DFT results

formula  symmetry  system  method  result  measured
B4 MgS  -  -  r²SCAN  G-modulus 21 GPa; tensile modulus 56 GPa  -
Hf3Te2S2Cl4  P2  -  HSEsol  formation energy from the elements -1.6 eV atom⁻¹  -
NaPt4B4  I4/m  -  the learned potential PET-MAD, at its own relaxed structure and not DFT's  volume after relaxation with a machine-learning potential only 13.33 Å3/atom; formation energy ΔE_f predicted by a machine-learned interatomic potential (MLIP) for its own relaxed structure -0.276 eV atom⁻¹; E_hull (ML potential only, no DFT relaxation) 79 meV per atom  -
potassium bismuth telluride (KBiTe2)  I4/mcm  -  HSE06  calculated E_g 0.6 eV  -
Cu2SiS3  Cmc2_1  -  r²SCAN+rVV10  magnetic moment 0.0 μB/atom  -
manganese niobium oxide (MnNbO4)  P-1  pH: 0  derived from a Pourbaix diagram (r²SCAN, with tabulated energies of ions and oxides)  highest energy above the Pourbaix hull per Mn atom at pH 0 for potentials from 1.23 to 1.8 V 1.42 eV  -
ordered K1.5Na0.5S  P2_1/m  -  HSEsol  formation energy from the elements -1.2 eV atom⁻¹  -
potassium yttrium platinum arsenide (KYPt2As2)  P6_3/mmc  -  r²SCAN  G-modulus 27 GPa; tensile modulus 70 GPa  -
titanium iron arsenide (Ti2FeAs2)  P6_3/mmc  -  the learned potential PET-OMATPES, at its own relaxed structure and not DFT's  equilibrium volume predicted by a machine-learned interatomic potential 15.17 Å3/atom; formation energy from a machine learning potential at its own optimized geometries -0.694 eV atom⁻¹; ML-potential decomposition energy (negative if stable, all structures relaxed with the same potential) 152 meV per atom  -
zinc-blende CdTe  -  -  r²SCAN+D3  calculated smallest direct band-gap energy E_g,dir 1.22 eV  band gap = 1.44 eV (cubic, direct)
lutetium gallium nitride (LuGaN2)  P3m1  -  G₀W₀@r²SCAN, before the exciton  calculated QP gap E_g (G₀W₀, no e–h interaction) 2.94 eV  -
beryllium manganese fluoride (BeMnF4)  I4_1/amd  -  r²SCAN+U, quasi-harmonic to first order  average linear thermal expansion coefficient at room temperature (r2SCAN+U) 9.9 ppm/°C; r2SCAN+U mean CLTE, 300 K to 1000 K 11.8 ppm/°C; average Grüneisen parameter at room temperature (r2SCAN+U) 0.97; isochoric thermal pressure coefficient γ_V at room temperature from r2SCAN with a Hubbard U correction 2.86 MPa/K  -
calcium iron chloride (CaFe2Cl6)  C2/m  -  r²SCAN+U+rVV10  calculated smallest direct band-gap energy E_g,dir 2.83 eV  -
Rb2CN2  C2/m  -  r²SCAN  V/N 21 Å3/atom  -
Ni2SiP3  P21  -  r²SCAN  G-modulus 52 GPa; tensile modulus 140 GPa  -
ordered Ba1.5Ca0.5AuBi  P4_2/mcm  -  HSE06  calculated smallest direct band-gap energy E_g,dir 1.07 eV  -